With LDA, we obtain for the (10-10) surface of Ca2RhZn3 (P63/mmc) (9.2 Å film) a calculated band gap E_g of 0.00 eV.
With PBE0, we obtain for Na2H4BO4Cl (No. 129) a calculated band gap E_g of 7.35 eV.
With evGW0@PBEsol, we obtain for K4SnPbSe2Te2 (No. 6) a calculated band gap E_g of 1.94 eV.
With PBEsol+DMFT, we obtain for the (11-20) surface of Co2PtTe6 (P-31m) (6.7 Å film) a calculated band gap E_g of 0.00 eV.
Calculations on the (101) surface plane of W4Pt5Cu (No. 123) (10.8 Å film) with HSE yield a calculated band gap E_g of 0.00 eV.
Calculations on the (110) surface of V2Pt3Zn (P4/mmm) (3.8 Å film) with BEEF-vdW yield a calculated band gap E_g of 0.00 eV.
Calculations on the (001) surface of CaBi2O4 (C2/m) (12.2 Å film) with HSE yield a calculated band gap E_g of 3.24 eV.
With HSE, we obtain for Rh2Pt7 (No. 162) a calculated band gap E_g of 0.00 eV.
With LDA, we obtain for Mg3PdIn (No. 12) a calculated band gap E_g of 0.00 eV.
With TASK, we obtain for MgH2OCl2 (No. 62) a calculated band gap E_g of 8.65 eV.
With GGA-PBEsol, we obtain for Fe2Co3Ga (No. 12) a calculated band gap E_g of 0.00 eV.
With vdW-DF2, we obtain for ScSi2TaO8 (No. 119) a calculated band gap E_g of 3.27 eV.
Calculations on the (10-11) surface plane of YBiO3 (No. 148) (9.8 Å film) with HSE yield a calculated band gap E_g of 3.80 eV. When YBiO3 (defective fluorite-type cubic, Fm-3m) is measured, the smallest direct gap is 3.6 eV (film, spectroscopic ellipsometry and optical transmission).
With HSE, we obtain for the (100) surface of CaNiSb2 (P4/nmm) (6.5 Å film) a calculated band gap E_g of 0.00 eV.
Calculations on a (110) film of SnAu (about 15 Å thick, with In for the outermost Sn) with HLE17 yield a calculated band gap E_g of 0.00 eV.
Calculations on HfZrSbAs (P-3m1) with HSE yield a calculated band gap E_g of 0.00 eV.